Computed values

PBEsol gives orthorhombic MoRh2 [Immm] a lowest ω_opt(Γ) (< 0 if imaginary) of 142.8 cm⁻¹, an electron-phonon coupling strength λ of 0.801 and an electronic mean free path ℓ at room temperature of 3.945 nm.

AM05+U gives tetragonal InVO4 [I41/a] an average volume per atom of 11.1 Å^3/atom. As measured, InVO4 (Cmcm) has a volume of 13.53 Å³/atom (diffraction).

PBEsol+DMFT gives CoIrPt4 [C2/m] a largest long-lived d-shell local moment in the paramagnetic state of 1.498 μB, a maximum equal-time d-shell moment of 1.869 μB and a m*/m_band of 2.139.

PET-OMAD-S (machine-learned potential) predicts that ScTiCu4ZnAl [P4/mmm] has a compression modulus of 118 GPa.

PBEsol+U predicts that ramsdellite TiO2 [Pnma] (+2.4% biaxial strain in the (100) plane) has a strain energy per atom of 8.254 meV atom⁻¹ and a mean in-plane stress σ∥ (positive = tensile) of 4.816 GPa.

r²SCAN predicts that orthorhombic MgSn5 [Cmmm] has an average volume per atom of 26.1 Å^3/atom.

vdW-DF3-opt1 predicts that rhombohedral La2PSe [R-3m] (remark: doubtful: it includes the strain energy of another functional's geometry) has a heat of formation of -1.90 eV/atom.

rMS-RPBEl gives monoclinic Ca5MgSe6 [Cm] (remark: doubtful: it includes the strain energy of another functional's geometry) an alloy formation enthalpy from the F-43m parent compounds MgSe and CaSe of 14.02 meV atom⁻¹.

PBEsol gives SrO2 [Immm] a calculated direct band gap of 2.237 eV.

r²SCAN gives orthorhombic AgCu2PS4 [Pmn21] (+1.6% biaxial strain in the (001) plane, other dimensions held) a strain energy per atom of 4.919 meV atom⁻¹ and a mean in-plane stress σ∥ (positive = tensile) of 2.568 GPa.

HSE06 gives Al3PBiSb [P3m1] a compression modulus of 60 GPa.

CHGNet 0.3.0 (machine-learned potential) predicts that trigonal BaMnWO6 [P312] (remark: without LO-TO splitting) has a highest-frequency Γ mode without LO–TO splitting of 678 cm⁻¹.

MACE-MPA-0 (machine-learned potential) gives tetragonal Fe2AlSi [P4/mmm] a C44 of 149.2 GPa, a ν_VRH of 0.260, a speed of sound (longitudinal, polycrystalline) of 7.901 km/s, a vt (polycrystal) of 4.502 km/s and a ΘD (elastic) of 672.9 K.

PBEsol gives orthorhombic PdPtSi2 [Pmc21] (on the lattice of CoPtSi2) an electron-phonon coupling strength λ of 0.318 and an electronic mean free path ℓ at room temperature of 10.52 nm.

vdW-DF-C09 gives trigonal CaLaAuCu [P3m1] (on the lattice of CaLaIrCu) a DOS near EF (about ±0.2 eV) of 0.915 states/eV per atom and an average band velocity magnitude at EF of 2.598 10⁵ m/s.

HISS predicts that orthorhombic TaMo3Ni2 [Fmm2] has a lowest ω_opt(Γ) (< 0 if imaginary) of 69.89 cm⁻¹.

GFN1-xTB (tight binding) gives orthorhombic Al5As4Sb [Imm2] (remark: without LO-TO splitting) a highest-frequency Γ mode without LO–TO splitting of 370 cm⁻¹.

PET-MAD-S 1.6 (machine-learned potential) predicts that rhombohedral RbBrF6 [R-3m] has an average volume per atom of 16.4 Å^3/atom.

PBEsol gives rhombohedral MgSn4Se5 [R-3m] (+1% biaxial strain in the (0001) plane) (remark: without LO-TO splitting) a highest-frequency Γ mode without LO–TO splitting of 222 cm⁻¹.

r²SCAN predicts that rhombohedral SrAlInSnO6 [R3] has a maximum phonon frequency at Γ (simulation cell) of 604.7 cm⁻¹ and an alloy formation enthalpy from the R-3 parent compounds SrIn2SnO6 and SrAl2SnO6 of 24.58 meV atom⁻¹.

MACE-MPA-0 (machine-learned potential) gives Ti3MoIr2 [Cmmm] (-1% biaxial strain in the (001) plane) an average volume per atom of 15.0 Å^3/atom.

HSEsol gives orthorhombic IrB [Pnma] an average volume per atom of 10.9 Å^3/atom.

WC+SOC predicts that Sr2RuGa [R3m] (-1.5% biaxial strain in the (0001) plane) has a calculated band gap of 0.00 eV.

BLYP gives tetragonal SrLa2Te2F4 [I4/mmm] an electron band mass of 0.68 m0.